crystal; space group; system; functional; remark; result; experiment
LaSbFe2O6; R32; -; PBE; -; "mean density of states in a window of roughly ±0.2 eV centred on EF 0.520 states/eV per atom; spin polarisation of the electronic states near the Fermi level -58.11 %; largest local magnetic moment (spin contribution) 2.774 μ_B"; -
LiAg7O4; C2/m; -; mBJ; -; directionally averaged hole effective mass (harmonic mean) 0.690 m_0; -
ZrTa7C8; I4/mmm; biaxially strained by -1.2% in the (001) plane; PBEsol; -; out-of-plane strain ε⊥ for the (001) orientation 0.420 %; -
BaCaZr2O6; P4/mmm; -; PBE; doubtful: it includes the strain energy of another functional's geometry; ΔHf -3.29 eV atom⁻¹; -
CoPt3Si8; Cmmm; uniaxial strain ε = +1.5% along [001]; PBE; -; "a-axis length 8.062 angstrom; unit-cell edge length b 11.37 angstrom; c 4.049 angstrom; calculated density 7.779 g/cm^3; average distance from each atom to its closest neighbor 2.398 angstrom; min. Si–1NN distance 2.330 angstrom"; -
KMgP; P4/nmm; -; PBEsol; -; "VRH shear modulus G 21.70 GPa; isotropic Young's modulus in the Voigt–Reuss–Hill (VRH) scheme 53.30 GPa; elastic stiffness coefficient c11 78.82 GPa; elastic stiffness coefficient c12 8.81 GPa; elastic stiffness coefficient c13 18.80 GPa"; -
Hf2ZrGeO8; Pmm2; -; PBEsol; -; "calculated density 8.376 g/cm^3; average distance from each atom to its closest neighbor 2.003 angstrom; a-axis length 3.499 angstrom; unit-cell edge length b 3.510 angstrom; c 10.47 angstrom; ⟨dNN⟩ (Ge site, 4-fold coordination) 1.963 angstrom"; -
HfGeSi2O8; I-4m2; in the HfZrSi2O8 lattice; PBEsol; -; directionally averaged hole effective mass (harmonic mean) 2.310 m_0; -
In4P2AsSb; R3m; -; PBE; -; volume per atom 29.6 Å3/atom; -
SnSi7; P-43m; -; GFN1-xTB (tight binding); -; volume per atom 23.0 Å3/atom; -
vesignieite (BaH2Cu3V2O10); C2/m; biaxially strained by +2% in the (010) plane; PBEsol; -; "mean density of states in a window of roughly ±0.4 eV centred on EF 0.410 states/eV per atom; energy relative to the unstrained structure 4.126 meV per atom; mean biaxial stress (tension positive) 2.869 GPa"; -
Na2V3S6Te; P-62m; -; LDA; -; mean density of states in a window of roughly ±0.4 eV centred on EF 0.388 states/eV per atom; -
TiNbN2; P4/mmm; -; AM05; doubtful: it includes the strain energy of another functional's geometry; relative total energy (P2/m phase taken as zero) 22.32 meV per atom; -
Cd2SSe; R3m; -; PBE; doubtful; "mean electronic dielectric constant ε∞ 7.622; n_avg (long-wavelength limit, mean over directions) 2.761"; Cd2SSe (alloy, P63mc): refractive index = 2.35 (film, transmission)
CoV2P2O10; P21/c; -; PBE+U; -; ΔHf -2.49 eV atom⁻¹; -
Cs2MnFeS4; Imm2; -; PET-OMat-S (machine-learned potential); not the ground state; B0 15 GPa; -
ZnIn; C2/m; -; PBEsol; -; ⟨dNN⟩ (Zn site, 12-fold coordination) 3.085 angstrom; -
Al2Se2Te; R3m; -; LDA; -; mean density of states in a window of roughly ±0.2 eV centred on EF 0.207 states/eV per atom; -
AgIn; P-6m2; uniaxial strain ε = -1% along [11-20]; SevenNet-0 (machine-learned potential); -; volume per atom 21.6 Å3/atom; -
Li2BaI4; P-42m; -; PBEsol; -; ΔHf -1.54 eV atom⁻¹; -
B2 NbRu; Pm-3m; -; PBE; doubtful: the cell is unstable against strain in DFT; "elastic stiffness coefficient c11 135.7 GPa; elastic stiffness coefficient c12 286.7 GPa; elastic stiffness coefficient c44 69.15 GPa"; -
C5SiN8; I-4; -; GLLB-SC; -; calculated energy gap 1.81 eV; -
TiHf2NbO8; Cmm2; -; PBEsol; doubtful; "mean density of states in a window of roughly ±0.4 eV centred on EF 0.325 states/eV per atom; spin polarisation of the electronic states near the Fermi level 54.00 %"; -
YScO3; P3m1; -; PBEsol; -; volume per atom 12.1 Å3/atom; -
Fe3CoPdAu; Amm2; -; r2SCAN; -; calculated energy gap 0.00 eV; -
Li2VNbO6; R-3; -; PET-OMAD-S (machine-learned potential); -; "VRH shear modulus G 97.15 GPa; isotropic Young's modulus in the Voigt–Reuss–Hill (VRH) scheme 237.9 GPa; elastic stiffness coefficient c11 276.8 GPa; elastic stiffness coefficient c12 59.26 GPa; elastic stiffness coefficient c13 89.73 GPa; elastic stiffness coefficient c33 265.7 GPa"; -
TaNbN; Cm; -; MACE-MPA-0 (machine-learned potential); -; lowest optical-branch frequency at the BZ center (negative for an imaginary mode) 107.5 cm^-1; -
Zr2Nb3CN4; Immm; -; PBEsol; -; "calculated density 7.925 g/cm^3; average distance from each atom to its closest neighbor 2.204 angstrom; a-axis length 3.157 angstrom; unit-cell edge length b 4.439 angstrom; c 15.82 angstrom; ⟨dNN⟩ (Zr site, 6-fold coordination) 2.237 angstrom"; -
cubic SrSnO3; Pm-3m; -; PBEsol; -; B0 157 GPa; -
RuRhCo2; P3m1; biaxially strained by -0.75% in the (0001) plane; LDA; -; magnetization M 0.67 Bohr magnetons per atom; -
YGaN2; I41/amd; -; RPBE; -; calculated energy gap 1.69 eV; -
In2GaAlO6; Cm; uniaxial strain ε = -3% along [010]; PBEsol; -; electron effective mass 0.22 m_0; -